Simulation summary

lead selenide PbSe$_{2}$ (P6$_{3}$mc) | optB86b-vdW | net magnetization: 0.00 μ_B/atom
titanium niobium oxide TiNb$_{2}$O$_{6}$ (Pmn2$_{1}$) | DFT (r2SCAN) | atomic volume: 11.3 Å^3/atom
thulium nickel silicide Tm$_{3}$NiSi$_{3}$ (C2/m) | r2SCAN, for the best-conducting or the mean polarisation (remark: above a zero of ε1 at 0.50 eV that is too damped to count) | energy of the lowest-lying plasmon mode for the most conducting or the mean polarization: 16.15 eV
CdZnGe2P4 (I-4) | PBEsol, with the gap widened to HSE06's | ion-clamped dielectric constant (E$_{g}$ increased to the HSE06 value): 10.2 | static dielectric constant with the band gap corrected to the HSE06 value: 12.2
Sc$_{2}$TeO$_{6}$ (P321), wavelength: 248, thickness: 2000, diameter: 50, bias: 3, gap: HSE06, bands: semilocal | a photodiode's simulation (drift-diffusion, with HSE06's gap and AMSET on r2SCAN's bands) (remark: for evenly absorbed light, since the calculation absorbs none) | photodiode 3 dB bandwidth: 0.32 GHz | saturation photocurrent density: 102.8 A/cm²
lanthanum tantalum oxide LaTa$_{3}$O$_{9}$ (Pnma) | r2SCANh | formation energy: -3.33 eV per atom
thortveitite-type Y$_{2}$Si$_{2}$O$_{7}$, (1 1 1) slab | DFT (r2SCAN) | surface energy per unit area: 1.34 J m-2
GeTe (Pnma) | r2SCAN+D4 | G: 13 GPa | Young's modulus (Y): 34 GPa; vs expt.: GeTe (R3m): shear modulus 23.4 GPa (ultrasonic pulse-echo time of flight), Young's modulus 50.9 GPa (resonant ultrasound spectroscopy at room temperature)